We ran EAM (force field) on L21 AlCo2Ta (biaxially strained by -2.25% in the (001) plane) (remark: without LO-TO splitting) and found that its highest zone-center phonon frequency is 281 cm-1.
Experiment gives unstrained LuH2 (Fm-3m) a highest zone-centre phonon of 1200 cm⁻¹ (powder, Raman spectroscopy). When fluorite-type LuH2 (sheared by +1.5% between the [001] and [110] axes) is calculated with DFT (PBEsol) (remark: without LO-TO splitting), the highest zone-center phonon frequency is 1205 cm-1.